At the r²SCAN level, the (201) surface of MnNi2 (Cmmm) shows a work function φ of 4.05 eV.

At the the RPA on a reaction (on r2SCAN's orbitals) level, A15 Mo3Os (Pm-3n) shows an energy released on reaction with solid S (RPA) of 1.45 eV per S atom.

According to r2SCAN+rVV10, Al<sub>2</sub>SiTe (I-42d) has a bulk modulus B of 60 GPa.

According to r²SCAN, Pb<sub>13</sub>Rh<sub>4</sub>Sr<sub>3</sub> (Pm-3n) has a V/N of 26.5 Å³ per atom. When it is measured, the volume is 25.40 Å³/atom (diffraction).

At the the RPA on formation and cohesion (on r2SCAN's orbitals) level, MgPdBe4 (F-43m) shows an atomisation energy per atom within the random phase approximation (RPA) of 3.28 eV atom⁻¹ and a formation energy E<sub>f</sub> at the RPA level of -0.332 eV atom⁻¹.

At the a model fitted to full electron-phonon transport (PBEsol, on bands fitted to HSE06's, with spin-orbit coupling) level, AsCd<sub>3</sub>I<sub>3</sub> (Pm) (carriers: electrons) shows a highest direction-averaged electron power factor (PF), modelled by a fit to full matrix elements of 4.9 μW/(cm K²).

According to HSE, SnSr<sub>2</sub> (Pnma) has a computed E<sub>g</sub> of 0.58 eV.

At the r²SCAN level, NaNbO2 (P63/mmc) shows a heat of formation of -2.49 eV atom⁻¹.

At the r2SCAN+rVV10 level, the Cd<sub>3</sub>MnTe<sub>4</sub>(010) surface (Pmm2) shows a specific surface energy of 0.38 J m-2.

According to r²SCAN, KAg9Zn2 (I4_1/amd, No. 141) has a calculated density of 8.26 g cm⁻³, an E<sub>compound</sub> − E<sub>competing</sub> phases of 32 meV atom⁻¹, a cohesive energy per atom of 2.46 eV atom⁻¹ and a density of states at the Fermi level of 0.33 per eV per atom.

According to r²SCAN, B<sub>2</sub>CrMn (Amm2) has a calculated density of 6.37 g cm⁻³, an E<sub>compound</sub> − E<sub>competing</sub> phases of 11 meV atom⁻¹, a cohesive energy per atom of 5.21 eV atom⁻¹ and a density of states at the Fermi level of 0.30 per eV per atom.

According to r2SCAN+DMFT at 600 K, paramagnetic, beta-CoCsO<sub>2</sub> (double counting: following, kelvin: 600) has a gap in the paramagnetic DMFT spectral function of 1.7 eV, a largest long-lived local moment along one axis in paramagnetic DMFT of 3.56 μ_B and a largest DMFT instantaneous on-site magnetic moment (z component) of 3.61 μ_B.

According to r²SCAN, Al<sub>8</sub>Pd<sub>4</sub>Y (I4/mmm) has a calculated density of 5.82 g cm⁻³, an E<sub>compound</sub> − E<sub>competing</sub> phases of 38 meV atom⁻¹, a cohesive energy per atom of 4.54 eV atom⁻¹ and a density of states at the Fermi level of 0.25 per eV per atom.

At the r²SCAN level, ReO3-type CaF<sub>6</sub>Zr shows a V/N of 19.4 Å³ per atom.

According to r2SCAN+U, MnNa<sub>2</sub>O<sub>3</sub> (C2/m) has a highest magnetic moment on any atom of 2.68 μ_B, a saturation magnetisation μ_0M_s of 0.00 T and an energy gain of the FM state over the most stable alternative spin configuration of -10 meV per magnetic atom.

According to r2SCAN+rVV10, double perovskite La<sub>2</sub>LiO<sub>6</sub>Ru has a calculated density of 6.62 g cm⁻³, an E<sub>compound</sub> − E<sub>competing</sub> phases of -58 meV atom⁻¹ and a cohesive energy per atom of 6.16 eV atom⁻¹.

According to LAK, LiP<sub>3</sub>Si<sub>2</sub> (Cmc2<sub>1</sub>) has a calculated density of 2.23 g cm⁻³ and an E<sub>compound</sub> − E<sub>competing</sub> phases of -21 meV atom⁻¹.

At the PBEsol+DMFT at 600 K level, orthorhombic CaVO3 (Pnma) shows a spectral weight on magnetic ions normalised to the total at the poorer edge of the DMFT energy gap, assigned 0 if there is no gap or a broad band sets it of 0.00 %.

At the r2SCAN+rVV10 level, ordered In<sub>0.5</sub>Ga<sub>0.5</sub>As<sub>0.5</sub>P<sub>0.5</sub> (Cc) shows a V/N of 23.8 Å³ per atom.

According to r²SCAN, IrZr<sub>4</sub> (I4/m) (remark: the crystal is unstable) has an energy liberated on incorporation of H<sub>2</sub> of 2.24 eV per molecule.

According to r²SCAN, FeLaSi (P4/nmm) (non-spin-polarized) has a V/N of 20.1 Å³ per atom.

According to r2SCAN, Reuss's bound at 300 K, Pb2TeSe (R-3m) has a B<sub>R</sub> (300 K, r2SCAN) of 42.3 GPa.

At the r²SCAN level, Ge<sub>2</sub>K<sub>2</sub>O<sub>7</sub>Zr (C2/c) shows a bulk modulus B of 66 GPa.

According to r²SCAN, the (113) surface of Fe3Pt4Al (P4/mmm) has a specific surface energy of 1.87 J m-2.